According to HSE06, Sr2PbI6 (R-3m, No. 166) has a calculated band gap of 3.12 eV.

According to r2SCAN+rVV10, cubic caesium silver antimony chloride has a density of 3.93 g/cm³, an energy above competing phases of -13 meV/atom and a cohesive energy of 3.13 eV/atom.

At the r2SCAN+rVV10 level, NiBi2 (C2/m, No. 12) shows a formation energy of 0.00 eV per atom.

According to r2SCAN, CeNiBN (P4/nmm) has a density of 7.68 g/cm³, an energy above competing phases of -16 meV/atom, a cohesive energy of 6.01 eV/atom and a states at Fermi level of 0.54 per eV per atom.

At the r2SCAN level, CuAu-ordered copper thiogallate shows a magnetic moment of 0.00 μB per atom.

At the r2SCAN level, Ru3SnGeS2 (R-3m, No. 166) (remark: the magnetic order is undecided) shows a largest atomic moment of 0.49 μB, a magnetisation of 0.00 T, a size of the spin polarisation at Fermi level of 0.0 % and a lead of parallel spins over the best other order of -3 meV per magnetic atom.

According to HSE06, BaSeS2 (P-421m, No. 113) has a calculated least direct gap of 2.26 eV.

According to r2SCAN, CeB4C2 (I4/mmm, No. 139) has a shear modulus of 196 GPa and a Young's modulus of 456 GPa.

At the r2SCAN level, rubidium niobate (Pm-3m, No. 221) shows a volume of 13.2 Å³ per atom. In the lab, RbNbO3 (P-1) shows a volume of 17.27 Å³/atom (diffraction).

According to rev-vdW-DF2, MgPd3S6 (C2/m, No. 12) has a density of 4.87 g/cm³ and an energy above competing phases of 81 meV/atom.

According to PBEsol, Ti2Ni5Pt (Cmcm, No. 63) has a formation energy of -0.59 eV per atom.

At the r2SCAN+rVV10 level, EuCuBi (P63/mmc, No. 194) shows a volume of 25.6 Å³ per atom.

At the r2SCAN level, YbBrF (P4/nmm, No. 129) shows a volume of 20.6 Å³ per atom.

According to HSE06, Cs2LiLuI6 (Fm-3m, No. 225) has a calculated band gap of 4.32 eV.

At the PBE level, wulfenite (lead molybdenum oxide) shows a volume of 15.6 Å³ per atom. As measured, it has a volume of 14.88 Å³/atom (diffraction).

At the PBE level, GdY3S6 (R3, No. 146) shows a volume of 25.7 Å³ per atom.

According to r2SCAN, Ba3SrBi2O9 (P-3m1) has a volume of 16.6 Å³ per atom.

At the r2SCAN+U level, CrSi2O5 (Imma) shows a density of 1.91 g/cm³ and an energy above competing phases of 69 meV/atom.

At the r2SCAN level, titanium monoaluminide (Pmma, No. 51) shows a volume of 16.2 Å³ per atom.

According to r2SCAN+D4, Si4H11Cl3 (P1) has a density of 1.30 g/cm³ and an energy above competing phases of 137 meV/atom.

At the r2SCAN+U level, Cs2MnF5 (I4mm, No. 107) shows a calculated least direct gap of 2.57 eV.

According to PBE, KBaPO4 (I-4) has a density of 3.44 g/cm³, an energy above competing phases of 194 meV/atom and a cohesive energy of 5.13 eV/atom. Experiment gives KBaPO4 (Pnma) a density of 4.14 g/cm³ (Eu-doped).

According to PBEsol+DMFT at 600 K with no U on the anions, iron tribromide (R-3, No. 148) (double counting: following, kelvin: 600) has a magnetic ions' share of the states at the poorer edge of the gap by DMFT, taken as 0 if there is no gap or a wide band sets it of 17 %.

At the PBEsol level, K2Co(CO3)2 (C2/m, No. 12) shows a magnetic moment of 0.00 μB per atom.

According to r2SCAN+rVV10, Cs2AgRhCl6 (Fm-3m, No. 225) has a formation energy of -1.52 eV per atom.

At the r2SCAN level, UTa3WC5 (R3m) shows a density of 14.70 g/cm³, an energy above competing phases of 75 meV/atom, a cohesive energy of 8.03 eV/atom and a states at Fermi level of 0.48 per eV per atom.

At the HSE06 level, Li4ZrO4 (Cmcm) shows a calculated band gap of 6.10 eV.

At the r2SCAN level, La2MnAs2Se (Pmmn) shows a formation energy of -1.57 eV per atom.

At the PBE level, RbMnCrF6 (F-43m, No. 216) shows a magnetic moment of 0.89 μB per atom.

According to r2SCAN+U+rVV10, LiMnI3 (R3c, No. 161) has a largest altermagnetic splitting of 0.22 eV and a lead of the best altermagnetic order over the best other of 5.4 meV per magnetic atom.

At the HSE06 level, LiCuTe (P63mc, No. 186) shows a calculated least direct gap of 1.95 eV.

At the r2SCAN level, HfCo3B2 (P6/mmm, No. 191) shows a shear modulus of 176.3 GPa and a Young's modulus of 435 GPa.